Q: What does a calculation of effective masses (r²SCAN on HSE06's structure, without spin-orbit coupling) give for BaSr2Nb2O8 [#166]?
A: The VB1–VB2 splitting at the VBM is 0.11 eV.

Q: What does DFT-r2SCAN give for inverse perovskite Ba3SiO?
A: The calculated energy gap is 0.50 eV.
Measurements on it find a band gap of 0.62 eV (orthorhombic inverse perovskite, ceramic, 300 K, diffuse reflectance).

Task: estimate the PBEsol+DMFT at 600 K with no U on the anions result for spinel CdFe2O4 [Fd-3m].
Answer: threshold energy hν for an absorption coefficient of 5 per μm (insulator, DMFT) 2.7 eV, DMFT-calculated linear absorption coefficient for 633 nm light 1.1 per μm, R(633 nm) from DMFT 14 %, energy gap of the paramagnetic state in the DFT+DMFT calculation of optical properties 1.3 eV and solar-weighted absorptance of a 200 nm layer from dynamical mean-field theory 22.7 %
In experiments on it, the band gap is 2.3 eV (n-type electrode).

Task: estimate the DFT-HSE06 result for orthorhombic lanthanum iron oxide [#62].
Answer: calculated energy gap 3.66 eV